According to rVV10, a sheet of Sn3ZrSe8 in No. 10 (N = 2 layers) has a computed smallest direct gap of 0.219 eV.
According to HISS, the (110) surface of Cu2SiS3 in Cmc21 (10.9 Å film) has a computed smallest direct gap of 3.433 eV. Experiment gives bulk Cu2SiS3 (Cc) a band gap of 2.56 eV (powder).
At the HISS+SOC level, a (1 1 0)-oriented surface of La3NOS2 in No. 12 (thickness t = 7.8 Å) shows a computed smallest direct gap of 3.228 eV.
At the DFT-HSE06 level, the (010) surface of FeAsTe in P21/c (6.0 Å film) shows a computed smallest direct gap of 1.417 eV.
According to DFT-r2SCAN, a (11-20)-oriented surface of Nb2Na2Se3S in No. 156 (thickness t = 8.7 Å) has a computed smallest direct gap of 0.855 eV.
According to DFT-HSE06, a (1 0 0)-oriented surface of Al2GaInP4 in No. 121 (thickness t = 8.4 Å) has a computed smallest direct gap of 1.760 eV.
According to HISS+SOC, a (11-20)-oriented surface of SrNa2O2 in No. 164 (thickness t = 11.2 Å) has a computed smallest direct gap of 3.663 eV.
At the DFT-HSE06 level, AlGaB2P4 in No. 8 shows a computed smallest direct gap of 1.675 eV and a hole mass (harmonic mean over directions) of 0.295 m_e.
At the DFT-HSE06 level, a (11-20)-oriented surface of PdCaSeO6 in No. 149 (thickness t = 7.5 Å) shows a computed smallest direct gap of 1.925 eV.
At the evGW0@r²SCAN level, a sheet of SrI2 in No. 166 (layer number N = 1) shows a computed smallest direct gap of 7.860 eV.
According to DFT-HSE06, In2TiF6 in C2/m has a computed smallest direct gap of 2.471 eV.
According to HSE12, the (10-10) surface of Pb2Sn4S3Se3 in P-3m1 (7.2 Å film) has a computed smallest direct gap of 1.100 eV.
According to HSE12, Sc3NO3 in No. 11 has a computed smallest direct gap of 2.885 eV.
According to vdW-DF3-opt2, a (1 1 0)-oriented surface of AgScSrSeTe2 in No. 63 (thickness t = 8.1 Å) has a computed smallest direct gap of 1.313 eV.
At the HSE06@PBE level, a (1 1 0)-oriented surface of CdZn2S3 in No. 36 (thickness t = 5.8 Å) shows a computed smallest direct gap of 3.394 eV.
According to HISS, a sheet of Zr3TiSe8 in R-3m (1 layer) has a computed smallest direct gap of 1.133 eV.